Calculated properties

ordered WSe1.75S0.25 in R3m, no. 160, 2D sheet, number of layers: 2 by HSE06@PBE → computed electronic band gap 1.8 eV
GeSi3C3Sn in P3m1, N substituting for C (next to 3 Si and 1 Sn), 16.7% N by LDA → density of states within about 0.4 eV of the Fermi energy 0.189 states/eV per atom
WZ InP, (11-20) surface plane, 8.3 Å thick film by PBE+D4 → ionisation energy 5.4 eV; vs experimental value: InP (F-43m): ionisation energy = 5.85 eV
SnGeO4 in P-421m, (100) surface, 4.6 Å film by PBEsol → γ_surf 1.1 J/m²
Pb3SeTe2 in I4/mmm, no. 139, (110) surface plane, 9.5 Å thick film by PBEsol → average distance from each atom to its closest neighbor 3.042 Å, film thickness (nucleus to nucleus) 6.348 Å, shortest nearest-neighbor distance 2.903 Å
beta-Sn in I41/amd, no. 141, (110) surface plane, 4.2 Å thick film by LDA (remark: doubtful: it includes the strain energy of another functional's geometry) → γ_surf 0.6 J/m²; vs experimental value: Sn (I41/amd): mean surface energy = 0.68 J/m² (solid at melting point)
AlBAs2 in R3m, no. 160 by PET-OMat-S (machine-learned potential) → cell volume per atom 19 Å^3/atom
SnSb2S2Te2, neutral S on the Te site (STe) (next to 3 Sb) in a sheet, 28-atom simulation cell, biaxially strained in-plane by -0.5%, relative to the pure elements by optB86b-vdW (remark: doubtful: it includes the strain energy of another functional's geometry) → formation energy -0.4 eV
MnCr2O4 in I41md, neutral Mn-on-Cr antisite, 28-atom cell by LDA → total magnetization of the cell 1 μB, largest local spin magnetic moment μ_spin 4.246 μB
Sc2S2Se in I-4m2, no. 119, (100) surface plane, 9.4 Å thick film by LDA → work function 5.5 eV
intermetallic Pt2Al9 in P21/c, no. 14 by PBEsol → cell volume per atom 16 Å^3/atom
ordered Hf0.5Ti0.5O2 in P21/m, no. 11, (010) surface plane, 3.6 Å thick film by LDA+U (remark: doubtful: it includes the strain energy of another functional's geometry) → γ_surf 0.8 J/m²
InGaNAs in R3m, no. 160, (11-20) surface plane, 7.4 Å thick film by r2SCAN+D3(BJ) → ionisation energy 4.8 eV
In3AlP4 in P3m1, (11-20) surface, 4.1 Å film by HSE06@PBE → computed electronic band gap 2.8 eV; vs experimental value: In3AlP4 (alloy, P63mc): band gap = 2.05 eV (nanostructure, 300 K, cathodoluminescence)
ScIn2Y3Al6N12 in P31m, no. 157 by PET-OMAD-S+D3(BJ) (machine-learned potential) → formation enthalpy -1.2 eV per atom
gallium aluminum nitride (Ga5AlN6) in Cm, no. 8 by SevenNet-l3i5 (machine-learned potential) → bulk modulus B_0 176 GPa